Calculated properties

We ran WC on HfMoN2 (P-3m1) and found that its density of states within about 0.2 eV of the Fermi level is 0.315 states/eV per atom.

We ran PBE on GePb2Sn (P3m1, no. 156) and found that its density of states within about 0.2 eV of the Fermi level is 0.591 states/eV per atom and its mean Fermi velocity is 6.269 10⁵ m/s.

When rock-salt cadmium(II) telluride is calculated with PBEsol+SOC, the density of states within about 0.2 eV of the Fermi level is 0.461 states/eV per atom and the mean Fermi velocity is 5.379 10⁵ m/s.

When HfTiNi6 (P-6m2) is calculated with PBEsol (remark: doubtful), the density of states within about 0.2 eV of the Fermi level is 0.251 states/eV per atom.

We ran LDA on AgMn3Ni2P3 (Amm2, no. 38) (+1.6% biaxial strain in the (001) plane) and found that its density of states within about 0.2 eV of the Fermi level is 0.670 states/eV per atom, its spin polarisation near the Fermi level is -37.75 % and its largest spin moment on one atom is 2.238 μB.

We ran PBEsol on CuZr (Cmcm, no. 63) and found that its density of states within about 0.2 eV of the Fermi level is 0.919 states/eV per atom and its energy relative to the Cm structure is 5.68 meV/atom.

When hcp Ag (P63/mmc) (started as hcp) is calculated with SCC-DFTB (tight binding), the density of states within about 0.2 eV of the Fermi level is 0.344 states/eV per atom, the mean Fermi velocity is 11.48 10⁵ m/s, the shear modulus (Hill average) is 18.08 GPa, the Young's modulus (Hill average) is 51.35 GPa, the energy relative to the fcc structure is 2.10 meV/atom and the Poisson's ratio (Hill average) is 0.420. As measured, Ag (Fm-3m) has a shear modulus of 28 GPa (single crystal). As measured, Ag (fcc, Fm-3m) has a Young's modulus of 76 GPa (annealed). As measured, Ag (phase not stated) has a Poisson's ratio of 0.37 (drawn, annealed).

When Ge2Sn (P3m1, no. 156) is calculated with rSCAN, the density of states within about 0.2 eV of the Fermi level is 0.037 states/eV per atom.

When HfN2W (P-6m2, no. 187) (on the lattice of VWN2) is calculated with PBE, the density of states within about 0.2 eV of the Fermi level is 0.210 states/eV per atom and the mean Fermi velocity is 3.135 10⁵ m/s.

When WC-type molybdenum monophosphide (-2% biaxial strain in the (0001) plane) is calculated with revPBE, the density of states within about 0.2 eV of the Fermi level is 0.374 states/eV per atom, the mean Fermi velocity is 6.403 10⁵ m/s, the energy relative to the unstrained cell is 13.27 meV/atom and the mean in-plane stress, positive in tension is -7.457 GPa.

We ran PBEsol on FeTe2Zr6 (P-62m, no. 189) (+3% biaxial strain in the (0001) plane) and found that its density of states within about 0.2 eV of the Fermi level is 0.731 states/eV per atom.

When Ga2MoSc (Pmm2, no. 25) (+2% biaxial strain in the (001) plane) is calculated with PBE, the density of states within about 0.2 eV of the Fermi level is 0.722 states/eV per atom, the mean Fermi velocity is 3.034 10⁵ m/s, the energy relative to the unstrained cell is 7.965 meV/atom and the mean in-plane stress, positive in tension is 3.781 GPa.

When C2NbSi2TiZr2 (Pmm2, no. 25) (+1.6% biaxial strain in the (010) plane, other dimensions held) is calculated with MS2, the density of states within about 0.2 eV of the Fermi level is 0.517 states/eV per atom.

When C4Hf3Ti3 (P3m1, no. 156) is calculated with revPBE (remark: doubtful), the density of states within about 0.2 eV of the Fermi level is 0.293 states/eV per atom.

We ran PBEsol on MoN2V (R-3m, no. 166) (on the lattice of TiMoN2) and found that its density of states within about 0.2 eV of the Fermi level is 0.835 states/eV per atom and its mean Fermi velocity is 4.032 10⁵ m/s.

We ran r²SCAN+rVV10 on RuNiGe4 (R-3m) and found that its density of states within about 0.2 eV of the Fermi level is 0.427 states/eV per atom.

We ran PW91 on CoRu (Cmmm, no. 65) and found that its density of states within about 0.2 eV of the Fermi level is 1.538 states/eV per atom, its mean Fermi velocity is 3.400 10⁵ m/s, its spin polarisation near the Fermi level is -15.96 % and its largest spin moment on one atom is 1.627 μB.

When CNTiV (R3m, no. 160) (+2.4% uniaxial strain along [0001], other dimensions held) is calculated with r2SCAN, the density of states within about 0.2 eV of the Fermi level is 0.422 states/eV per atom, the mean Fermi velocity is 4.175 10⁵ m/s, the energy relative to the unstrained cell is 8.941 meV/atom and the uniaxial stress, positive in tension is 13.21 GPa.

When AgCuZr4 (C2/m, no. 12) (+2.25% uniaxial strain along [010]) is calculated with LDA (VWN), the density of states within about 0.2 eV of the Fermi level is 0.682 states/eV per atom.

When C2HgTi2 (P4mm, no. 99) is calculated with PBE, the density of states within about 0.2 eV of the Fermi level is 0.291 states/eV per atom.

When Al2Ca (I4/mmm, no. 139) is calculated with PBEsol, the density of states within about 0.2 eV of the Fermi level is 0.462 states/eV per atom, the shear modulus (Hill average) is 17.37 GPa, the Young's modulus (Hill average) is 45.97 GPa, the elastic constant C11 is 55.70 GPa, the elastic constant C12 is 28.28 GPa and the elastic constant C13 is 49.83 GPa. In the lab, Al2Ca (Fd-3m) shows a Young's modulus of 85.5 GPa (nanoindentation).

When Ga2SnSr (P4/mmm, no. 123) (at 0.5 GPa) is calculated with PBE (remark: doubtful), the density of states within about 0.2 eV of the Fermi level is 0.528 states/eV per atom and the mean Fermi velocity is 5.958 10⁵ m/s.

When NbW (P4/mmm, no. 123) (on the lattice of NbRu) is calculated with PBE, the density of states within about 0.2 eV of the Fermi level is 0.547 states/eV per atom and the mean Fermi velocity is 8.873 10⁵ m/s.

When Al2NbPt (I-4m2, no. 119) (on the lattice of NbNiAl2) is calculated with PBEsol, the density of states within about 0.2 eV of the Fermi level is 0.813 states/eV per atom and the mean Fermi velocity is 3.001 10⁵ m/s.